Calculated properties

At the DFT-PBEsol level, Rb3CuI2 [Immm] (+0.5% biaxial strain in the (001) plane) (remark: without LO-TO splitting) shows a maximum zone-center phonon frequency (no LO-TO splitting) of 80 1/cm.

According to DFT-PBEsol, CoHfGe₂ [P4/nmm] (+4.5% equibiaxial strain in (110)) (remark: without LO-TO splitting) has a maximum zone-center phonon frequency (no LO-TO splitting) of 304 1/cm.

At the DFT-r2SCAN level, BiAl₂AsTe₄ [P2/m] (remark: without LO-TO splitting) shows a maximum zone-center phonon frequency (no LO-TO splitting) of 263 1/cm.

According to DFT-HSE06, AlIn₃As₂Sb₂ [Cmm2] (remark: without LO-TO splitting) has a maximum zone-center phonon frequency (no LO-TO splitting) of 311 1/cm.

At the DFT-HSE06 level, CuCaTeF [P4/nmm] (+0.75% equibiaxial strain in (001)) (remark: without LO-TO splitting) shows a maximum zone-center phonon frequency (no LO-TO splitting) of 275 1/cm.

At the DFT-HSE06 level, In₃Ti [I4/mmm] (remark: without LO-TO splitting) shows a maximum zone-center phonon frequency (no LO-TO splitting) of 199 1/cm.

At the DFT-PBEsol level, Cs₂Sb₂SeTe₃ [P1] (remark: without LO-TO splitting) shows a maximum zone-center phonon frequency (no LO-TO splitting) of 217 1/cm.

According to PET-MAD-S 1.6 (machine-learned potential), LaYP2 [P4/mmm] (remark: without LO-TO splitting) has a maximum zone-center phonon frequency (no LO-TO splitting) of 255 1/cm.

At the r2SCAN+D3(BJ)-ATM level, barium monoaluminate [I4₁/a] (remark: without LO-TO splitting) shows a maximum zone-center phonon frequency (no LO-TO splitting) of 729 1/cm.

At the DFT (LDA) level, Cu₇Si [Fm3̄m] (remark: without LO-TO splitting) shows a maximum zone-center phonon frequency (no LO-TO splitting) of 328 1/cm.

According to DFT-PBEsol, SnAuCu [I4/mmm] (+1.5% equibiaxial strain in (001)) (remark: without LO-TO splitting) has a maximum zone-center phonon frequency (no LO-TO splitting) of 183 1/cm.

According to r2SCAN+rVV10, PbSn₂GeSe₂Te₂ [Pm] (remark: without LO-TO splitting) has a maximum zone-center phonon frequency (no LO-TO splitting) of 194 1/cm.

As measured, unstrained Ni2SiO4 (spinel, Fd-3m) has a highest zone-centre phonon of 849 cm⁻¹ (Raman). At the rigid-ion Morse (force field) level, nickel(II) orthosilicate [Fd3̄m] (+1.6% biaxial strain in (110), no Poisson relaxation) (remark: without LO-TO splitting) shows a maximum zone-center phonon frequency (no LO-TO splitting) of 859 1/cm.

At the PET-OMAD-S (machine-learned potential) level, Si₃C₂ [Cm] (+0.8% equibiaxial strain in (001)) (remark: without LO-TO splitting) shows a maximum zone-center phonon frequency (no LO-TO splitting) of 980 1/cm.

According to DFT-r2SCAN, GaCoFeV [F4̄3m] (+1.6% equibiaxial strain in (001)) (remark: doubtful; without LO-TO splitting) has a maximum zone-center phonon frequency (no LO-TO splitting) of 262 1/cm.

At the PET-OMAD-S (machine-learned potential) level, ZnHg₂PbS₄ [I4̄2m] (remark: without LO-TO splitting) shows a maximum zone-center phonon frequency (no LO-TO splitting) of 293 1/cm.

According to DFT-r2SCAN, FeCoNi2 [P4/mmm] (-2% biaxial strain in the (001) plane) (remark: without LO-TO splitting) has a maximum zone-center phonon frequency (no LO-TO splitting) of 310 1/cm.

According to MACE-MPA-0+D3(BJ) (machine-learned potential), CaSr₃K₂Rb₂P₄ [Fmm2] (remark: without LO-TO splitting) has a maximum zone-center phonon frequency (no LO-TO splitting) of 242 1/cm.

According to PET-OMAD-S+D3(BJ) (machine-learned potential), InSbSSe2 [P3m1] (+4.5% shear strain between [11-20] and [1-100]) (remark: without LO-TO splitting) has a maximum zone-center phonon frequency (no LO-TO splitting) of 238 1/cm.

At the DFT-PBEsol level, Cd₂OS [P3m1] (at 1.5 gigapascals) (remark: without LO-TO splitting) shows a maximum zone-center phonon frequency (no LO-TO splitting) of 421 1/cm.

At the DFT-r2SCAN level, IrCdRbBr₄Cl₂ [C2] (+1.2% equibiaxial strain in (100)) (remark: without LO-TO splitting) shows a maximum zone-center phonon frequency (no LO-TO splitting) of 309 1/cm.

At the MACE-MPA-0 (machine-learned potential) level, Al₄Co₅Ge [P4/mmm] (-0.5% uniaxial strain parallel to [001]) (remark: without LO-TO splitting) shows a maximum zone-center phonon frequency (no LO-TO splitting) of 379 1/cm.

According to DFT-HSE06, Rh₄SiP [R3̄m] (remark: without LO-TO splitting) has a maximum zone-center phonon frequency (no LO-TO splitting) of 387 1/cm.

In the lab, YTaO4 (C2/c) at ambient pressure shows a highest zone-centre phonon of 825 cm⁻¹ (powder, Raman at room temperature). According to DFT-PBEsol, M-type yttrium orthotantalate (at 1.5 gigapascals) (remark: without LO-TO splitting) has a maximum zone-center phonon frequency (no LO-TO splitting) of 809 1/cm.

At the DFT-PBEsol level, Ni₂LaCaSi₄ [Amm2] (+2% equibiaxial strain in (100)) (remark: without LO-TO splitting) shows a maximum zone-center phonon frequency (no LO-TO splitting) of 387 1/cm.

According to DFT-r2SCAN, AgTlSe2 [R-3m] (remark: without LO-TO splitting) has a maximum zone-center phonon frequency (no LO-TO splitting) of 116 1/cm.

At the DFT-PBEsol level, SrAu3Zn2 [P6/mmm] (remark: without LO-TO splitting) shows a maximum zone-center phonon frequency (no LO-TO splitting) of 206 1/cm.

According to DFT-r2SCAN, Sn₂NiRuNb₂ [I4̄2d] (remark: without LO-TO splitting) has a maximum zone-center phonon frequency (no LO-TO splitting) of 248 1/cm.

At the DFT-PBEsol level, NbMnIrNi [Pmmm] (remark: without LO-TO splitting) shows a maximum zone-center phonon frequency (no LO-TO splitting) of 259 1/cm.

According to DFT-r2SCAN, AlNbO4 [I41md] (remark: without LO-TO splitting) has a maximum zone-center phonon frequency (no LO-TO splitting) of 867 1/cm.

At the DFT (LDA) level, aluminium monosulfide [P6₃/mmc] (at 6 gigapascals) (remark: without LO-TO splitting) shows a maximum zone-center phonon frequency (no LO-TO splitting) of 532 1/cm.

At the DFT-PBEsol level, Rb2AuAgSe2 [C2/m] (remark: without LO-TO splitting) shows a maximum zone-center phonon frequency (no LO-TO splitting) of 263 1/cm.